Simulation summary

We ran DFT (r2SCAN) on Sc2FeCo5B2 (P4/mbm) and found that its bulk modulus is 191 GPa.

We ran DFT (r2SCAN) on Ru7Nb9O32 (Fmm2, No. 42) and found that its bulk modulus is 243 GPa.

We ran DFT (r2SCAN) on Zr3CuBe5 (P-62m, No. 189) and found that its bulk modulus is 125 GPa.

When Rb3Ba5TiNb2VO15(O2) (P1) is calculated with DFT (r2SCAN), the bulk modulus is 52 GPa.

We ran DFT (r2SCAN) on NaAg3Bi3AuCr16O56 (I4) and found that its bulk modulus is 34 GPa.

When MnPtAl (P63/mmc, No. 194) is calculated with DFT (r2SCAN), the bulk modulus is 154 GPa.

When Mn2Co8Ru10B (R-3m, No. 166) is calculated with DFT (r2SCAN), the bulk modulus is 230 GPa.

We ran DFT (r2SCAN) on SrSb(HTeO6)(OH)F (P21/c, No. 14) and found that its bulk modulus is 57 GPa.

When Sr2ZnSi (P21/m, No. 11) is calculated with DFT (r2SCAN), the bulk modulus is 35 GPa.

We ran DFT (r2SCAN) on ScTi2N3 (I4/mmm, No. 139) and found that its bulk modulus is 261 GPa.

We ran DFT (r2SCAN) on Ca4UON4 (I4/m, No. 87) and found that its bulk modulus is 112 GPa.

When Lu2CdSe4 (Imma, No. 74) is calculated with r2SCAN+rVV10, the bulk modulus is 56 GPa.

When WPtAg (P4/nmm) is calculated with DFT (r2SCAN), the bulk modulus is 198 GPa.

When IrSi2 (Cmce) is calculated with DFT (r2SCAN), the bulk modulus is 214 GPa.

When Y3NiTe2 (C2/m) is calculated with DFT (r2SCAN), the bulk modulus is 61 GPa.

When Cs6AlSb3 (P21/m, No. 11) is calculated with r2SCAN+rVV10, the bulk modulus is 15 GPa.

When CsHf3N4 (R-3m, No. 166) is calculated with DFT (r2SCAN), the bulk modulus is 154 GPa.

We ran r2SCAN+rVV10 on Ti5S2 (I4/mmm, No. 139) and found that its bulk modulus is 107 GPa.

When full-Heusler MgPd2Sb is calculated with DFT (r2SCAN), the bulk modulus is 119 GPa.

We ran DFT (r2SCAN) on BaTbCuTeS2 (Pnma, No. 62) and found that its bulk modulus is 54 GPa.

When CsNi4CuSnS2 (P4/mmm, No. 123) is calculated with r2SCAN+rVV10, the bulk modulus is 75 GPa.

When CsMg4B3N6 (Immm, No. 71) is calculated with DFT (r2SCAN), the bulk modulus is 77 GPa.

We ran DFT (r2SCAN) on NaSbS2 (R3, No. 146) and found that its bulk modulus is 12 GPa.

When TaSi2 (I4/mmm, No. 139) is calculated with DFT (r2SCAN), the bulk modulus is 192 GPa. Experimentally, TaSi2 (P6422) has a bulk modulus of 192.5 GPa (295 K, resonant ultrasound spectroscopy).